Calculated properties

Calculations on Hf2S3Se (P3m1, #156) (strained +1.12% in shear between [0001] and [11-20]) with HSE yield a calculated lowest direct bandgap of 2.213 eV.

Calculations on a 2D form of SnGeSe2 with HSE (remark: doubtful) yield an ionization potential (IP) of 4.75 eV.

Calculations on Pb3ZrTi2O9 (P4mm) with GGA-PBEsol (remark: doubtful: it relaxed to a cell whose proportions differ from the given one's by over 8%) yield a CBM effective mass of 0.81 m_e.

Calculations on Sr2SnTiO6 (Pmm2) with revPBE (remark: doubtful: it includes the strain energy of another functional's geometry) yield a ΔEf of -2.47 eV atom⁻¹.

Calculations on MnCuAlSn (P4mm) (+3.6% biaxial strain in the (001) plane) with GGA-PBEsol yield a (001) out-of-plane strain of -6.422 %.

Calculations on Cu3Au-type Ir3Ta with MACE-MPA-0 (machine-learned potential) yield a mean atomic volume of 15.1 Å^3/atom. Experimentally, it has a volume of 14.67 Å³/atom (diffraction).

Calculations on zinc-blende GaP (F-43m) (at 3 GPa) with GLLB-SC yield a CBM effective mass of 0.31 m_e. In experiments on GaP (F-43m), the electron mass is 0.25 m_e (n-type, cyclotron mass, B along [100], pulsed-field cyclotron resonance).

With PBE+U, we obtain for NiMn2F6 (P4_2/mnm, #136) a ΔEf of -2.76 eV atom⁻¹.

With GGA-PBE, we obtain for TiNbSr2O6 (P4/mmm, #123) a ΔEf of -3.03 eV atom⁻¹.

With LDA, we obtain for MgGeSi2N4 (I-4, #82) (at a pressure of 16 GPa) a calculated VBM–CBM gap of 0.61 eV.

Calculations on AlPtMo3Nb3 (Pmm2, #25) (-3% [100] uniaxial strain, lateral dimensions fixed) with GGA-PBEsol yield a density of states within about 0.2 eV of the Fermi energy of 1.086 states/eV per atom, an E_strained − E_unstrained of 21.49 meV per atom and a σ (uniaxial, tension positive) of -14.60 GPa.

With GGA-PBE, we obtain for HgMg2S3 (P63mc) a hole conductivity effective mass (directional harmonic mean) of 0.508 m_e.